Within r²SCAN, Bi7Ru3O18 (Cm) is found to have a magnetization M of 0.00 μ_B/atom.

La2AuSn (P21/m) was studied in r²SCAN, where its magnetization M equals 0.16 μ_B/atom.

K3CaPu2O6 (C2/m) was studied in r²SCAN+U, where its magnetization M equals 0.75 μ_B/atom.

La7Ir2Te2 (Imm2) was studied in r²SCAN, where its magnetization M equals 0.04 μ_B/atom.

PuSi (plutonium monosilicide) (Pnma) was studied in r²SCAN, where its magnetization M equals 2.96 μ_B/atom. Experiment gives it a saturation moment per atom of 0.165 μB (saturation magnetisation).

Within r²SCAN+U, Na4PuMo4O16 (I41/a) is found to have a magnetization M of 0.16 μ_B/atom.

Within r²SCAN, Ba2Mn2PuN6 (R-3m) is found to have a magnetization M of 0.00 μ_B/atom.

BiFeIrO6 (P-31c) was studied in r²SCAN+U, where its magnetization M equals 0.11 μ_B/atom.